Zr3TaNb8 (space group R3m), on the lattice of Zr3TaCr8 by DFT-HSE06 -> calculated band gap 0.00 eV
GaAlBP3 (space group Cm, No. 8) by MS0 -> volume 17.1 Å³ per atom
MoO3 (space group P6/mmm) by DFT-r2SCAN -> density 5.629 g/cm³, mean distance to the nearest neighbour 1.983 Å, lattice constant a 3.611 Å, lattice constant c 3.760 Å, mean distance from the Mo site to its 8 nearest neighbours 2.034 Å [experiment: MoO3 (molybdite, Pnma): density = 4.72 g/cm³ (calculated from X-ray cell)]
ZrPt8 (space group I4/mmm) by DFT-PBEsol -> density of states within about 0.2 eV of the Fermi level 0.910 states/eV per atom
Ga2Al2Te5Se (space group P1, No. 1) by AM05 (remark: doubtful: it includes the strain energy of another functional's geometry) -> energy of formation -0.39 eV per atom
chalcopyrite cadmium tin arsenide (space group I-42d, No. 122), under biaxial strain of +1.5% in the (001) plane by mBEEF -> volume 28.9 Å³ per atom
B2Br3I3 (space group Pm, No. 6) by HSE06+D3 -> shortest distance from I to its first shell of neighbours 2.111 Å, longest distance from I to its first shell of neighbours 2.113 Å
Pd2Ni (space group I4/mmm, No. 139), non-spin-polarized by DFT-HSE06 -> density of states within about 0.4 eV of the Fermi level 1.171 states/eV per atom
Sr3Ca3Zn2 (space group Pmmm, No. 47) by DFT-PBEsol -> volume 35.5 Å³ per atom
Te2I (space group C2/m) by rev-vdW-DF2 -> energy of formation -0.18 eV per atom
FeB (space group Pnma), no spin by BLYP (remark: doubtful: it includes the strain energy of another functional's geometry) -> energy relative to the ferromagnetic start 135.5 meV per Fe atom
NiGaSe2 (space group P-4m2) by PET-OMat-S (machine-learned potential) -> energy of formation -0.37 eV per atom
Mn3B4 (space group Immm, No. 71), under biaxial strain of -1.6% in the (100) plane by DFT-r2SCAN -> net moment 0.93 μB per atom
Pb3O4 (red lead) (space group Pbam, No. 55), +0.5% uniaxial strain parallel to [100] by DFT-r2SCAN -> volume 17.1 Å³ per atom [experiment: unstrained Pb3O4 (P42/mbc): volume = 18.20 Å³/atom (293 K, diffraction)]
CdZn4O5 (space group I4/mmm) by DFT-PBEsol -> density of states within about 0.2 eV of the Fermi level 0.020 states/eV per atom
V10Ru (space group C2/m, No. 12), under biaxial strain of -2% in the (001) plane by DFT-HSE06 -> calculated band gap 0.00 eV
Cd3Zn3Se5Te (space group P3m1, No. 156), under biaxial strain of -0.8% in the (0001) plane by PET-MAD-S 1.6 (machine-learned potential) -> energy relative to the unstrained cell 0.982 meV/atom, mean in-plane stress, positive in tension -0.745 GPa
FePbGe (space group P4/mbm, No. 127) by MACE-MPA-0 (machine-learned potential) -> highest zone-centre vibration of the computed cell 212.7 cm⁻¹, energy relative to the Ima2 order -16.31 meV/atom
Sc2Mn4SiGeC2 (space group Amm2), +4.5% shear strain between [100] and [001] by PBEsol+DMFT -> largest lasting moment of a d shell in the paramagnet 1.130 μB, largest instantaneous moment of a d shell 2.210 μB, mass enhancement of the quasiparticles 2.343
SnGe2SiTe8 (space group P-4) by MACE-MPA-0 (machine-learned potential) -> bulk modulus 14 GPa
CsKI2O6 (space group Pm) by DFT-HSE06 -> energy of formation -0.94 eV per atom
BaIrGa2 (space group Cmcm, No. 63) by SevenNet-0 (machine-learned potential) (remark: doubtful: it relaxed to a cell whose proportions differ from the given one's by over 8%) -> bulk modulus 62 GPa
Ba2CoLiN (space group P4/mmm, No. 123) by PBEsol+DMFT -> calculated band gap 0.00 eV
NaInHfF6 (space group P312, No. 149) by DFT-PBEsol -> static permittivity 10.4
Ir7Co (space group Fm-3m, No. 225) by DFT-PBEsol -> net moment 0.13 μB per atom
Mg6CdAl (space group P4/mmm, No. 123) by OFR2 -> volume 20.6 Å³ per atom
Fe4ZnGaN2 (space group P-6m2, No. 187) by PET-OMat-S (machine-learned potential) (remark: doubtful: it relaxed to a cell whose proportions differ from the given one's by over 8%) -> bulk modulus 124 GPa
C14H24Ge2 (space group C2/m, No. 12) by DFT (LDA) -> calculated smallest direct gap 4.501 eV
GeNb2C2Sn (space group I-4m2) by DFT-HSE06 -> energy of formation 0.68 eV per atom
open-framework silicon (Si24), +3.38% shear, axes [010] and [100] by DFT-PBEsol -> calculated smallest direct gap 0.464 eV [experiment: unstrained Si (Cmcm): smallest direct gap = 1.39 eV (powder, optical absorption edge)]
Br (bromine) (space group Fmmm, No. 69) by rev-vdW-DF2 (remark: doubtful: it relaxed to a cell whose proportions differ from the given one's by over 8%) -> volume 32.7 Å³ per atom [experiment: Br (Cmce): volume = 33.99 Å³/atom (250 K, diffraction)]
Mg4MnCd3S4Te4 (space group Cm, No. 8), +1.5% uniaxial strain parallel to [010] by DFT-HSE06 -> largest spin moment on one atom 4.504 μB